Calculated properties

ScTi2Al4 [I4/mmm], neutral Ti-on-Sc antisite, 28-atom cell | r²SCAN | density of states within about 0.4 eV of the Fermi energy 0.816 states/eV per atom
As5 P1 Sc6 [No. 12] | r2SCAN+SOC | density of states within about 0.4 eV of the Fermi energy 0.115 states/eV per atom
Co1 Cu1 Ni1 Ti1 [No. 47], Au_Cu, substituted fraction x = 1/8 | vdW-DF3-opt2 | density of states within about 0.4 eV of the Fermi energy 0.486 states/eV per atom
Co2HfCSi [Cmcm] | SOGGA | density of states within about 0.4 eV of the Fermi energy 0.719 states/eV per atom
Cu2 Mg1 Zn10 [No. 2], Au_Cu (site 2 of 2), substituted fraction x = 1/4 | LDA | density of states within about 0.4 eV of the Fermi energy 0.268 states/eV per atom
Nb3 S4 [No. 176], C_S (4-fold site), 12.5% C doping | r2SCAN+SOC | density of states within about 0.4 eV of the Fermi energy 0.387 states/eV per atom
In1 Ni1 Sn1 [No. 216] | LDA | density of states within about 0.4 eV of the Fermi energy 0.361 states/eV per atom
Mn1 Rh6 Sc1 [No. 47], Sc_Mn^0, supercell of 32 atoms | PBEsol | density of states within about 0.4 eV of the Fermi energy 1.026 states/eV per atom | degree of spin polarisation around E_F 5.13 % | total magnetic moment per cell 2.623 μB | max. atomic spin moment m_s 2.866 μB
As2 Yb1 Zn2 [No. 164], V_Yb^0, supercell of 30 atoms | PBEsol (remark: doubtful) | density of states within about 0.4 eV of the Fermi energy 2.413 states/eV per atom
Si2 Ta1 [No. 151], Ag_Ta, substituted fraction x = 1/9 | r2SCAN-L | density of states within about 0.4 eV of the Fermi energy 0.310 states/eV per atom
HfTa2Pt2S10 [P-1], neutral Pt interstitial, 30-atom cell | rVV10 | density of states within about 0.4 eV of the Fermi energy 0.329 states/eV per atom
C2 Hf3 Te2 Zr1 [No. 156], N_i^0, supercell of 32 atoms | r2SCAN-L | density of states within about 0.4 eV of the Fermi energy 0.263 states/eV per atom
CaMg6Y [P4/mmm], Zn substituting for Mg (site 1 of 2), 1 in 24 | WC | density of states within about 0.4 eV of the Fermi energy 0.752 states/eV per atom
L12 TiAl3, Ta_Ti, substituted fraction x = 1/8 | r²SCAN | density of states within about 0.4 eV of the Fermi energy 0.521 states/eV per atom
Al5 Au5 Sr2 [No. 47], Hg_Al (next to 3 Al and 5 Au), substituted fraction x = 1/10 | HSE06 | density of states within about 0.4 eV of the Fermi energy 0.324 states/eV per atom
La1 Mg1 Sn1 [No. 69] | HSE06 | density of states within about 0.4 eV of the Fermi energy 0.371 states/eV per atom | G_H 36.39 GPa | Young's modulus (Voigt–Reuss–Hill average) 88.96 GPa | Poisson's ratio ν_H in the Hill approximation 0.222 | aggregate compressional wave velocity V_P 4.339 km s⁻¹ | transverse elastic wave velocity in the polycrystal 2.593 km s⁻¹
N6 Ti1 Zr5 [No. 12] | HSE06 | density of states within about 0.4 eV of the Fermi energy 0.327 states/eV per atom
Ni1 P2 [No. 58], Co_Ni, substituted fraction x = 1/8 | PBEsol | density of states within about 0.4 eV of the Fermi energy 0.212 states/eV per atom
D03 Fe3Ga [No. 225], Si_Fe (next to 8 Fe), 16.7% Si doping | LDA | density of states within about 0.4 eV of the Fermi energy 0.901 states/eV per atom | degree of spin polarisation around E_F 15.07 % | total magnetic moment per cell 2.593 μB | max. atomic spin moment m_s 2.122 μB
Nb5Te4 [I4/m], Ta substituting for Nb (12-fold site), 1 in 15 | r²SCAN | density of states within about 0.4 eV of the Fermi energy 0.601 states/eV per atom
C3 In2 N3 Ti8 [No. 164], Al_In, 25% Al doping | r²SCAN | density of states within about 0.4 eV of the Fermi energy 0.328 states/eV per atom
As2 Ba1 Mn2 [No. 139] | PBEsol | density of states within about 0.4 eV of the Fermi energy 0.443 states/eV per atom | max. atomic spin moment m_s 3.206 μB; vs measured: ordered moment 3.9 μB (ThCr2Si2 type, for Mn)
InSb-IV [Cmcm] | rMS-RPBEl | density of states within about 0.4 eV of the Fermi energy 0.386 states/eV per atom
Y5ScPt6 [C2/m], neutral Y vacancy (next to 8 Pt, 2 Sc and 4 Y), 24-atom cell | r2SCAN+SOC | density of states within about 0.4 eV of the Fermi energy 0.559 states/eV per atom